| Formula | Space group | Case | Method | Remark | Result | expt. |
|---|---|---|---|---|---|---|
| tetragonal GaNbO$_6$Pb$_2$ | #87 | - | LDA | - | electron effective mass 0.27 mₑ | - |
| Li2BaTiO4 | I-42m | +1.5% uniaxial strain along [001] | r²SCAN | - | lowest Γ-point phonon frequency excluding acoustic modes (imaginary reported as negative) 140.2 cm-1; average high-frequency dielectric constant 3.477; long-wavelength index of refraction (isotropic average) 1.865; Δn (n$_e$ − n$_o$) 0.029 | - |
| orthorhombic Al$_3$Ni$_2$Ta | #65 | - | PET-OMat-S (machine-learned potential) | - | bulk modulus 149 GPa | - |
| orthorhombic SeSiZr$_3$ | #63 | +0.8% biaxial strain in the (001) plane | MACE-MPA-0 (machine-learned potential) | without LO-TO splitting | top zone-centre optical mode 323 cm-1 | - |
| tetragonal CuIn$_3$P$_2$Se$_2$ | #115 | - | PET-OMAD-S (machine-learned potential) | - | lowest Γ-point phonon frequency excluding acoustic modes (imaginary reported as negative) 48.69 cm-1; mean phonon thermal conductivity κ$_{ph}$ at a temperature of 300 K 10.87 W/m·K; lattice thermal conductivity perpendicular to the c axis at 300 K 11.77 W/m·K; lattice contribution to the c-axis thermal conductivity at 300 K 9.050 W/m·K; mean phonon thermal conductivity κ$_{ph}$ at 300 K, excluding phonon-isotope scattering 10.94 W/m·K | - |
| rhombohedral Cd$_5$PbS$_6$ | #146 | - | SevenNet-0 (machine-learned potential) | - | lowest Γ-point phonon frequency excluding acoustic modes (imaginary reported as negative) 37.13 cm-1 | - |
| hexagonal gallium(III) nitride | - | - | PET-OMAD-S (machine-learned potential) | - | volume per atom 11.4 Å³ per atom | volume 11.52 Å³/atom (diffraction) |
| Ta | Im-3m | - | r²SCAN | - | density of states within about 0.2 eV of the Fermi energy 1.276 states/eV per atom; mean magnitude of the group velocity on the Fermi surface 6.140 10⁵ m/s; orientationally averaged unscreened plasma frequency 8.874 eV; ρ$_{0λ}$ averaged over transport directions 4.316 10⁻¹⁶ Ω m² | plasma energy 7.2 eV (295 K, Drude fit) |